Computed values

AlCo₂Ta (space group P4/mmm), alternating spin-up and spin-down (001) planes by DFT-PBEsol -> cell parameter a 4.213 angstrom, lattice constant c 2.858 angstrom, crystallographic density Dx 10.66 g/cc, avg. NN distance rNN 2.546 angstrom
Mn₂YO₄ (space group C2/c), -1% (001) biaxial strain by DFT-PBE (remark: not the ground state) -> cell parameter a 8.820 angstrom, b 8.625 angstrom, lattice constant c 6.381 angstrom, crystallographic density Dx 4.781 g/cc, avg. NN distance rNN 2.014 angstrom, minimum first-shell coordination distance d_min of Y 2.224 angstrom
TaScH₂ (space group Pmmm), +0.75% (001) biaxial strain by DFT-PBEsol -> cell parameter a 3.043 angstrom, b 3.047 angstrom, lattice constant c 4.857 angstrom, crystallographic density Dx 8.405 g/cc, avg. NN distance rNN 1.926 angstrom, minimum first-shell coordination distance d_min of Ta 1.904 angstrom
SbVSe₂Te₂ (space group P2/m), -1% (100) biaxial strain by DFT-PBEsol -> cell parameter a 6.107 angstrom, b 3.607 angstrom, lattice constant c 6.942 angstrom, crystallographic density Dx 6.362 g/cc, avg. NN distance rNN 2.589 angstrom, minimum first-shell coordination distance d_min of Se 2.456 angstrom
Co3NiSi4 (space group R3), at 8 GPa by DFT-PBE -> cell parameter a 6.205 angstrom, lattice constant c 7.637 angstrom, crystallographic density Dx 6.804 g/cc, avg. NN distance rNN 2.303 angstrom, minimum first-shell coordination distance d_min of Ni 2.328 angstrom, longest Ni bond length in the first coordination shell 2.705 angstrom
ZrCo3B2 (space group P6/mmm) by DFT-PBEsol -> cell parameter a 4.813 angstrom, lattice constant c 3.000 angstrom, crystallographic density Dx 7.993 g/cc, avg. NN distance rNN 2.167 angstrom, minimum first-shell coordination distance d_min of B 2.045 angstrom, longest B bond length in the first coordination shell 2.045 angstrom; vs experimental value: a = 4.863, c = 3.043 Å (diffraction)
HfZr2N3 (space group I4/mmm) by DFT-PBE -> cell parameter a 3.235 angstrom, lattice constant c 13.74 angstrom, crystallographic density Dx 9.308 g/cc, avg. NN distance rNN 2.260 angstrom
AlAg (space group P6̄m2), -0.8% (0001) biaxial strain by DFT (LDA) -> cell parameter a 2.874 angstrom, lattice constant c 4.363 angstrom, crystallographic density Dx 7.174 g/cc, avg. NN distance rNN 2.741 angstrom, minimum first-shell coordination distance d_min of Ag 2.741 angstrom, longest Ag bond length in the first coordination shell 2.874 angstrom